DFT results

RhYS (F-43m, #216)
functional: PBEsol
heat of formation: -1.05 eV atom⁻¹

TaWRu (Amm2)
functional: PBEsol
lowest optical-branch frequency at the BZ center (negative for an imaginary mode): 93.73 1/cm
electron-phonon coupling parameter: 1.087
mean free path of electrons at room temperature: 2.328 nm

NiBaPF (P4/nmm, #129), -0.8% isotropic strain within the (001) plane
functional: LDA
electronic density of states near the Fermi level (within about 0.2 eV): 0.429 states/eV per atom

SnCo2Zr (I4/mmm, #139)
functional: LDA
total magnetic moment per atom: 0.39 μB/atom
expt.: SnCo2Zr (Fm-3m): saturation moment per atom 0.41 μB

InAl3As2Sb2 (R3m), on the lattice of InAl3P2Sb2
functional: HSE06
calculated direct band gap: 1.340 eV

ScAgAu (I4mm)
functional: r²SCAN
ρ_calc: 10.53 g/cm³
nearest-neighbor distance averaged over all atoms: 2.870 Å
lattice parameter along the a axis: 3.540 Å
c-axis lattice parameter: 8.803 Å
⟨d_NN⟩ (Sc site, 10-fold coordination): 2.905 Å

In2SbTe (P4/mmm, #123)
functional: PBEsol
electronic density of states near the Fermi level (within about 0.2 eV): 0.344 states/eV per atom
avg. Fermi velocity v_F: 9.721 10⁵ m/s
isotropically averaged Drude plasma energy: 6.094 eV
in-plane Drude plasma frequency: 6.176 eV
intraband plasma energy for polarisation parallel to the c axis: 5.926 eV
ρ × λ (directional average): 14.88 10⁻¹⁶ Ω m²

ZnIr2Ca2Si (P4mm, #99)
functional: PET-MAD-S 1.6 (machine-learned potential)
B_0: 48 GPa

CdBa2H6 (Fm-3m, #225)
functional: HSE06
electron band mass: 0.44 m_e

AlGa2AuSb4 (C2/m, #12)
functional: MACE-MPA-0 (machine-learned potential)
G_VRH: 10.92 GPa
Young's modulus (Voigt–Reuss–Hill average): 30.27 GPa
ν_VRH: 0.386
longitudinal wave speed c_L in a polycrystal: 2.868 km/s
S-wave velocity of the polycrystalline material: 1.235 km/s
Debye characteristic temperature from elastic data: 142.7 K

SnAu2Cu3 (C2/m, #12)
functional: PET-OMAD-S (machine-learned potential)
remark: doubtful: the cells may differ in a second way, such as a distortion that only some of them made, so their differences needn't come from the stated change
frequency of the highest optical mode at Γ in the computed cell: 185.7 1/cm

CaLaRu2Sn2 (P4mm), +4.5% biaxial strain in the (001) plane, other dimensions held
functional: r²SCAN
electronic density of states near the Fermi level (within about 0.2 eV): 0.557 states/eV per atom
elastic strain energy: 58.09 meV/atom
⟨σ_∥⟩ (tension positive): 7.712 GPa

RaNa4P2 (R-3m, #166), uniaxial strain ∥ [1-100]: -2%
functional: LDA
calculated bandgap: 0.56 eV

In3N2As (P3m1, #156)
functional: r²SCAN
lattice parameter along the a axis: 3.742 Å
c-axis lattice parameter: 9.540 Å
ρ_calc: 6.422 g/cm³
nearest-neighbor distance averaged over all atoms: 2.239 Å

ZrHfCS (R3m, #160)
functional: WC
electronic density of states near the Fermi level (within about 0.2 eV): 0.098 states/eV per atom

Hf2As3S (P4mm, #99)
functional: PBEsol
B_0: 128 GPa

Tl6AsPO8 (P3, #143)
functional: LDA
remark: doubtful: it includes the strain energy of another functional's geometry
heat of formation: -1.38 eV atom⁻¹

Pt3Pd (Pm-3m)
functional: PET-OMat-S (machine-learned potential)
heat of formation: -0.04 eV atom⁻¹

Pt3Si (Pm-3m, #221)
functional: r²SCAN
lowest optical-branch frequency at the BZ center (negative for an imaginary mode): -115.6 1/cm

CuSnAsSb (R3m)
functional: r²SCAN
heat of formation: 0.09 eV atom⁻¹

PdCo3GeSi3 (R3, #146)
functional: r²SCAN
V/N: 11.7 Å³ per atom

AgScMg4 (P4/mmm, #123)
functional: SCAN+rVV10
calculated bandgap: 0.00 eV

Al4CuTi (I4/mmm, #139)
functional: r²SCAN
electronic density of states near the Fermi level (within about 0.2 eV): 0.843 states/eV per atom
isotropically averaged Drude plasma energy: 4.462 eV
in-plane Drude plasma frequency: 3.998 eV
intraband plasma energy for polarisation parallel to the c axis: 5.269 eV
ρ × λ (directional average): 10.20 10⁻¹⁶ Ω m²
(ρλ)_ab: 13.23 10⁻¹⁶ Ω m²

FeMn2Ta3 (P4/mmm, #123)
functional: LDA
remark: doubtful: it includes the strain energy of another functional's geometry
heat of formation: -0.25 eV atom⁻¹

NaRb5O2Te (P4/mmm, #123)
functional: HISS
harmonic mean of the directional hole effective masses: 2.172 m_e
G_VRH: 7.40 GPa
Young's modulus (Voigt–Reuss–Hill average): 19.73 GPa
elastic modulus C11: 34.50 GPa
elastic modulus C12: 8.99 GPa
elastic modulus C13: 15.53 GPa

Al4N2AsSb (Pmm2, #25)
functional: HSE06
heat of formation: -0.47 eV atom⁻¹

AlGa2Sb3 (Cm, #8)
functional: r2SCANh+SOC
calculated bandgap: 0.85 eV

ordered YSn0.75Ge0.25 (Cm, #8)
functional: HSE06
calculated bandgap: 0.00 eV

La5Si2O12 (C2/m)
functional: SevenNet-0 (machine-learned potential)
heat of formation: -3.13 eV atom⁻¹

SnZn2Hf3 (P4/mmm, #123)
functional: LDA
V/N: 18.0 Å³ per atom

Rh2CoAl3 (P-3m1)
functional: PBEsol
calculated bandgap: 0.00 eV

SnHgK2Se4 (I-42m, #121)
functional: r²SCAN
calculated direct band gap: 1.990 eV